- SnPb<sub>3</sub>Se<sub>4</sub> [Pmm2]: PET-OMAD-S (machine-learned potential) V/N 28 A^3/atom
- Nb<sub>4</sub>P<sub>2</sub>BN [P-6m2], 2 + 2 superlattice: PET-OMat-S (machine-learned potential) V/N 14 A^3/atom
- BiPbSnSbO<sub>4</sub>Cl<sub>2</sub> [Cm], 2 + 2 superlattice: DFT-LDA V/N 18 A^3/atom
- CdMnSe<sub>2</sub> [P-6m2], 2 + 2 superlattice: MACE-MPA-0 (machine-learned potential) (remark: not the ground state) V/N 22 A^3/atom
- GaAlNi<sub>2</sub>Pd<sub>2</sub>Pt<sub>2</sub> [Pmmm], 1 + 1 superlattice: GGA-PBEsol V/N 13 A^3/atom
- strontium trisulfide [Aea2]: r2SCAN meta-GGA V/N 25 A^3/atom
- In<sub>2</sub>Ga<sub>2</sub>PAs<sub>3</sub> [Pmm2]: MACE-MPA-0 (machine-learned potential) V/N 26 A^3/atom
- UAsSe [P4/nmm]: GGA-PBEsol V/N 21 A^3/atom; vs experimental value: volume = 22.11 Å³/atom (diffraction)
- Ti<sub>3</sub>Te<sub>2</sub>Se [R32]: GGA-PBEsol V/N 19 A^3/atom
- Hf2TeSe [Pmc21]: HSE06 hybrid DFT V/N 22 A^3/atom
- In2Cu5Ir5 [P2/c], 2 + 2 superlattice: r2SCAN meta-GGA V/N 15 A^3/atom
- La2Rh2B2CN [P4mm], 1 + 1 superlattice: rev-vdW-DF2 V/N 14 A^3/atom
- YLu [P-6m2], 3 + 3 superlattice: MACE-MPA-0 (machine-learned potential) V/N 31 A^3/atom
- SiGeS<sub>4</sub> [I-4], 1 + 1 superlattice: HSE06 hybrid DFT V/N 23 A^3/atom
- FeNbZr [Pmmn], 2 + 2 superlattice: GGA-PBEsol V/N 16 A^3/atom
- Mg2PdAl [P63/mmc]: EAM (force field) V/N 20 A^3/atom
- Ni<sub>3</sub>Ir<sub>3</sub>ZrHf [Pmm2], 1 + 1 superlattice: r2SCAN meta-GGA V/N 14 A^3/atom
- CeKCsI<sub>5</sub>Br [Cm], 2 + 2 superlattice: GGA-PBEsol V/N 43 A^3/atom
- SnPbSb2O4ICl [Cm], 2 + 2 superlattice: HSE06 hybrid DFT V/N 21 A^3/atom
- Mo<sub>4</sub>C<sub>3</sub> [R-3m]: PET-OMAD-S (machine-learned potential) V/N 11 A^3/atom
- Ir<sub>2</sub>Ti<sub>2</sub>SiGe [Pmn2<sub>1</sub>]: r2SCAN+rVV10 V/N 15 A^3/atom
- PdPtZr<sub>3</sub>Hf<sub>3</sub> [R-3], 2 + 2 superlattice: PET-OMat-S (machine-learned potential) V/N 20 A^3/atom
- GaAlMgSe<sub>4</sub> [P222], 3 + 3 superlattice: HSE06 hybrid DFT V/N 25 A^3/atom
- TaAg [Cmme]: r2SCAN meta-GGA V/N 18 A^3/atom